Simulation summary

PET-OMat-S+D3(BJ) (machine-learned potential) gives tetragonal Mg₂AuGaSe₄ [#121] (at 6 GPa) a volume of 22.9 Å³/atom.
LDA gives orthorhombic NiAl [#59] a formation energy of -0.62 eV/atom. In experiments on NiAl (Pm-3m), the formation enthalpy is -121 kJ/mol.
r²SCAN predicts that hexagonal Zr₃PtCu₂Al₃ [#189] has a volume of 16.9 Å³/atom.
PET-OMAD-S (machine-learned potential) predicts that orthorhombic Ga₃AlSb₄ [#38] has a lowest optical phonon at the zone centre (negative if imaginary) of 42.01 cm⁻¹.
HSE06 gives tetragonal Ag₄In [#87] a calculated band gap of 0.00 eV.
rMS-RPBEl predicts that trigonal GaAl₂N₃ [#164] (+3.6% shear strain between [0001] and [1-100]) has a calculated band gap of 2.79 eV. In experiments on GaAl2N3 (alloy, P63mc), the band gap is 4.87 eV (film, optical transmittance and reflectance).
PBEsol gives orthorhombic Cu₂GeS₃ [#44] (+1.2% uniaxial strain along [001]) a lowest optical phonon at the zone centre (negative if imaginary) of 68.82 cm⁻¹.
PBEsol gives tetragonal K₂MgGeSe₄ [#121] (+3.6% biaxial strain in the (110) plane) a calculated band gap of 1.76 eV.
PET-OMat-S (machine-learned potential) gives rhombohedral Ti₄Ru [#166] a volume of 16.1 Å³/atom.
r²SCAN gives B2 VRu (-3% biaxial strain in the (111) plane) a density of states within about 0.2 eV of the Fermi level of 1.469 states/eV per atom, a mean Fermi velocity of 3.294 10⁵ m/s, an energy relative to the unstrained cell of 32.37 meV/atom and a mean in-plane stress, positive in tension of -13.56 GPa.
PET-OMat-S (machine-learned potential) predicts that cubic InNbCu₄ [#216] has a volume of 14.4 Å³/atom.
r²SCAN predicts that stannite Cu₂HgGeTe₄ [#121] has a shear modulus (Hill average) of 22.09 GPa, a Young's modulus (Hill average) of 57.89 GPa, an elastic constant C11 of 70.45 GPa, an elastic constant C12 of 41.18 GPa, an elastic constant C13 of 41.97 GPa and an elastic constant C33 of 67.30 GPa.